First-principles data

| Crystal | Space group | Case | measured | Theory | Remark | Result |
|---|---|---|---|---|---|---|
| Ca2MgNAs | P4/mmm | - | - | r²SCAN | - | volume 19.2 Å³ per atom |
| Bi2Sb4O8S | P-1 | - | - | optPBE-vdW | - | E_f -1.31 eV atom⁻¹ |
| Ga3B4P7 | I-4m2 | -2% biaxial strain in the (100) plane | - | HSE06 | - | volume 14.5 Å³ per atom |
| wurtzite ZnTe | P63mc | +2.4% shear strain between [11-20] and [0001] | - | MS2 | - | energy relative to the unstrained structure 0.841 meV/atom; shear stress 0.424 GPa |
| CaLiAuAl | Cmc2_1 | - | - | r²SCAN | - | D(E) averaged from about 0.2 eV below to about 0.2 eV above EF 0.422 states/eV per atom |
| Fe2P | I4/mcm | - | Fe2P (P-62m): volume 10.77 Å³/atom (diffraction) | r²SCAN | - | volume 11.2 Å³ per atom |
| Nb5VSn2 | P-4m2 | - | - | PET-OMAD-S (machine-learned potential) | - | min. optical phonon freq. at Γ (imag. as negative) 85.47 cm⁻¹ |
| Sn5Si7 | Cm | external pressure of 3 GPa | - | HSE06 | - | volume 26.1 Å³ per atom |
| InCdGaF6 | P312 | - | - | PBEsol | - | min. optical phonon freq. at Γ (imag. as negative) 53.70 cm⁻¹; average electronic part of the relative permittivity 2.824; isotropically averaged refractive index n(λ → ∞) 1.680; double refraction (ne − no) 0.006 |
| 1T-TiSe2 | - | uniaxial strain ∥ [1-100]: -2.4% | unstrained TiSe2 (P-3m1): volume 21.60 Å³/atom (diffraction) | r2SCAN+D3(BJ) | - | volume 21.5 Å³ per atom |
| TiNiCu | Cmcm | - | - | BEEF-vdW | - | D(E) averaged from about 0.2 eV below to about 0.2 eV above EF 1.038 states/eV per atom |
| ordered TiTa0.5Nb1.5 | Cmmm | - | - | PET-OMAD-S (machine-learned potential) | - | VRH shear modulus G 12.78 GPa; Hill-averaged Young's modulus 37.11 GPa; Hill-averaged Poisson ratio 0.452; longitudinal wave speed cL in a polycrystal 4.034 km/s; aggregate shear-wave velocity VS 1.192 km/s; elastic Debye temperature θD 157.0 K |
| SrCdAsI | R-3m | biaxially strained by -2% in the (0001) plane | - | PET-OMat-S+D3(BJ) (machine-learned potential) | - | min. optical phonon freq. at Γ (imag. as negative) 28.51 cm⁻¹ |
| Ti2Ni | I4/mmm | +2.4% biaxial strain in the (001) plane | - | LDA | - | min. optical phonon freq. at Γ (imag. as negative) 169.6 cm⁻¹ |
| CaCdAg4S4 | C2/m | - | - | MS-B86bl | - | computed Eg (direct) 0.269 eV |
| LaAg2HgSi | I4mm | - | - | PET-OMat-S (machine-learned potential) | - | compression modulus 70 GPa |
| Ru7Al | Fmm2 | - | - | r²SCAN | - | λ 0.566; 300 K electron mean free path 3.136 nm |
| L10 MnPd | - | uniaxial strain ∥ [110]: -1.5% | unstrained MnPd (CuAuI type, P4/mmm): ordered moment 4.4 μB (for Mn, 298 K, neutron diffraction) | r²SCAN | - | D(E) averaged from about 0.4 eV below to about 0.4 eV above EF 0.429 states/eV per atom; highest phonon frequency at q = 0 for the cell used in the calculation 213.2 cm⁻¹; highest spin magnetic moment among all atomic sites 4.267 μ_B; energy relative to the unstrained structure 1.762 meV/atom; σ (uniaxial, tension positive) -2.516 GPa |
| Sn3O4 | P2_1/c | [001] axis strained by +2%, remaining dimensions unchanged | Sn3O4 (P21/c): band gap 2.61 eV (nanostructure, diffuse reflectance) | HSE12s | - | computed bandgap energy 2.45 eV |
| BaGd2O3 | P-3m1 | - | - | r2SCAN-L | not the ground state | volume 16.4 Å³ per atom |
| Ca6Se3O2 | C2/m | biaxially strained by +0.5% in the (001) plane | - | PBEsol | - | computed bandgap energy 0.00 eV |
| YScBi2O8 | P2 | - | - | r²SCAN | - | volume 13.2 Å³ per atom |
| LaNi4Zn | Cmmm | - | - | PBEsol | - | E_f -0.34 eV atom⁻¹ |
| Ca2La4CoNi3 | Cm | biaxially strained by -1% in the (001) plane | - | PET-OMat-S (machine-learned potential) | - | volume 26.3 Å³ per atom |
| HfIrSi2 | Pmn2_1 | - | - | HSE06 | - | computed bandgap energy 0.00 eV |
| WF5 | C2/c | - | - | optB88-vdW | - | D(E) averaged from about 0.4 eV below to about 0.4 eV above EF 0.642 states/eV per atom |
| Fr3CsPt2H4 | Amm2 | - | - | r²SCAN | - | CBM effective mass 0.41 m0 |
| Ba2Au3Pb | Pmm2 | - | - | PET-MAD-S 1.6 (machine-learned potential) | - | VRH shear modulus G 16.08 GPa; Hill-averaged Young's modulus 42.58 GPa; Hill-averaged Poisson ratio 0.324; longitudinal wave speed cL in a polycrystal 2.510 km/s; aggregate shear-wave velocity VS 1.282 km/s; elastic Debye temperature θD 137.1 K |
| Na2ThBr6 | P-31m | - | - | HSE06+D3(BJ) | - | computed Eg (direct) 5.518 eV; hole effective mass (harmonic mean over directions) 1.047 m0; VRH shear modulus G 7.31 GPa; Hill-averaged Young's modulus 18.72 GPa; elastic stiffness coefficient c11 28.95 GPa; elastic stiffness coefficient c12 9.65 GPa |
| Cu2HgSnSe3Te | Cm | - | - | LDA | - | E_f -0.14 eV atom⁻¹ |
| Pb3Sn2Se5 | R-3m | - | - | HSE06 | - | mass density 7.301 g/cm^3; average distance from each atom to its closest neighbor 3.047 Å; unit-cell parameter a 4.320 Å; c 52.94 Å; Se-site bond length averaged over the 6 nearest neighbours 3.056 Å |
| AuCd | Pnma | - | - | PBEsol | without LO-TO splitting | maximum zone-center phonon frequency (no LO-TO splitting) 156 cm⁻¹ |